DFT results

We ran DFT-LDA on tetragonal intermetallic MgVIr4Ga2 in P4/mmm and found that its average volume per atom is 13.5 Å3/atom. When PtCu in P213 is calculated with PET-OMat-S (machine-learned potential), the average volume per atom is 14.2 Å3/atom. We ran MACE-MPA-0 (machine-learned potential) on VGe2 in P6222 (+2.4% biaxial strain in the (11-20) plane) and found that its average volume per atom is 15.1 Å3/atom. We ran GAM on In3Al2N4As in Imm2 (+1.6% biaxial strain in the (001) plane) and found that its average volume per atom is 16.4 Å3/atom. When monoclinic intermetallic MoW5Ir4Ni2 in Cm (ε_biax = +2.4% in the (001) plane) is calculated with r²SCAN, the average volume per atom is 14.8 Å3/atom. When tetragonal LiAg2TaSe4 (lithium silver tantalum selenide) in I-4 is calculated with PET-MAD-S 1.6 (machine-learned potential), the average volume per atom is 26.2 Å3/atom. When monoclinic Li2HgSiSe3Te in Cm is calculated with MACE-MPA-0 (machine-learned potential), the average volume per atom is 26.3 Å3/atom. We ran rVV10 on monoclinic NbMn2O6 (niobium manganese oxide) in C2/m and found that its average volume per atom is 11.5 Å3/atom. We ran r2SCAN+D3(BJ) on monoclinic Mo3SSe5 in Cm and found that its average volume per atom is 20.0 Å3/atom. We ran PBEsol+SOC on TaCu3 in Fm-3m and found that its average volume per atom is 12.9 Å3/atom. We ran MS-B86bl on CsCl-type BaSe and found that its average volume per atom is 32.2 Å3/atom. Experimentally, BaSe (Fm-3m) has a volume of 35.94 Å³/atom (diffraction). We ran MACE-MPA-0 (machine-learned potential) on tetragonal intermetallic TaPt2Al5 in I4/mmm and found that its average volume per atom is 15.3 Å3/atom.